Crystal  Space group  Case  Method  Mean atomic volume [A^3/atom]  experiment
Pd5SnPb  P4/mmm, No. 123  +1% uniaxial deformation along [001]  r2SCAN  18.0  -
BaTa4O6  P4/mmm, No. 123  -  SevenNet-0 (machine-learned potential)  13.3  -
P3Se3O2  I4/mmm, No. 139  -  r2SCAN+D3(BJ)  16.0  -
RbNaCu4Cl4I2  Pm, No. 6  -  r2SCAN  25.5  -
Nb8Ta  I4/mmm, No. 139  -  MACE-MPA-0 (machine-learned potential)  18.3  -
Ni2In3  P-3m1, No. 164  -  SG4  17.4  volume 17.65 Å³/atom (diffraction)
KS3  C2, No. 5  -  r2SCAN  30.7  -
TiPt2S2Se4  P3m1, No. 156  under 1 GPa  r2SCAN+D3(BJ)-ATM  20.4  -
TiZrV2Se8  P2/m, No. 10  under 1 GPa  rev-vdW-DF2  20.9  -
Au6Pt5  Immm, No. 71  -  r2SCAN  17.3  -
VRh  Cmmm, No. 65  -1.5% uniaxial deformation along [010]  PBEsol  13.1  unstrained VRh (P4/mmm): volume 13.58 Å³/atom (diffraction)
CF5NS2  P-1, No. 2  under 3 GPa  HSE06+D3  12.9  CF5NS2 (P-1) at ambient pressure: volume 15.72 Å³/atom (diffraction)
stibnite Sb2S3  Pnma, No. 62  -  r2SCAN+D3(BJ)  24.5  volume 24.30 Å³/atom (diffraction)
CuGeO3  P21/c, No. 14  -  PBEsol  10.3  CuGeO3 (Pmma): volume 11.98 Å³/atom (diffraction)
LaV2O6  C2/m, No. 12  -  r2SCAN  15.1  -
Ir3Si  I4/mcm, No. 140  under biaxial strain of -3% in the (110) plane  PBEsol  13.2  -
C7Si5  Pm, No. 6  -  PBEsol  9.3  -
La2Au6In  Fm-3m, No. 225  -  PBEsol  22.8  -
Au2NiSn  P4/mmm, No. 123  -  LDA  15.9  -
InGa3Al3Sb7  R3m, No. 160  -  PET-OMAD-S (machine-learned potential)  29.6  -
MgNi2  Pnma, No. 62  -  PBEsol  12.3  MgNi2 (P63/mmc): volume 13.29 Å³/atom (diffraction)
Rb5RhSeO2  P4/mmm  -  SevenNet-l3i5+D3(BJ) (machine-learned potential)  31.9  -
davemaoite (CaSiO3)  Pm-3m, No. 221  under biaxial strain of -0.75% in the (001) plane  rigid-ion Morse (force field)  9.6  unstrained CaSiO3 (P-1): volume 13.26 Å³/atom (diffraction)
C14H8CuAs6O2  P-1, No. 2  under 3 GPa  r2SCAN+D3(BJ)  11.7  -